compound, symmetry, theory, rigidity modulus [GPa], E-modulus [GPa], Poisson's ratio σ, density ρ [g cm⁻³], bulk modulus under hydrostatic loading [GPa], A^U, experiment
Nb2W2Mo3, C2/m, DFT-r2SCAN, 112, 293, 0.31, 12.3, 256, 0.25, -
Heusler Rh2MnAl, -, DFT-r2SCAN, 93.8, 243, 0.30, 8.79, 198, 0.48, -
HfTi5C5, C2/m, DFT-r2SCAN, 163, 393, 0.20, 6.24, 220, 0.05, -
Fe3Pt13, Amm2, DFT-r2SCAN, 69.9, 191, 0.37, 18.8, 245, 0.71, -
Mg4PdPt2Ag, R-3m, DFT-r2SCAN, 31.0, 84.8, 0.37, 9.06, 108, 7.1, -
PdAu4Zn, C2/m, DFT-r2SCAN, 20.6, 59.2, 0.44, 16.1, 152, 3.9, -
Ba3Zn2In4, C2/m, DFT-r2SCAN, 23.2, 56.1, 0.21, 5.90, 31.3, 0.43, -
Sr2LaFe2O7, I4/mmm, r2SCAN+U, 81.5, 207, 0.27, 5.85, 151, 0.03, -
mullite-type Bi2Al4O9, -, DFT-r2SCAN, 78.7, 195, 0.24, 6.21, 122, 0.31, "density 6.12 g/cm³, bulk modulus 122 GPa (synchrotron powder XRD in diamond anvil cell)"
LaAu6Al3, P1, DFT-r2SCAN, 28.1, 77.6, 0.38, 11.9, 105, 1.5, -
SmAgS2, P43212, DFT-r2SCAN, 21.6, 57.0, 0.32, 5.57, 45.3, 1.7, -
Pd5Te6, C2/m, DFT-r2SCAN, 18.4, 50.1, 0.36, 8.23, 60.0, 3.5, -
ZrAuZn11, C2/m, DFT-r2SCAN, 58.9, 150, 0.28, 8.59, 111, 0.28, -
VRh6Ga, P4/mmm, DFT-r2SCAN, 122, 316, 0.29, 11.3, 255, 0.57, -
HfMn2Pd9, P4/mmm, DFT-r2SCAN, 67.1, 178, 0.32, 11.4, 169, 0.93, -
SrNiCuSi, R3m, DFT-r2SCAN, 37.1, 96.3, 0.30, 5.23, 76.1, 2.8, -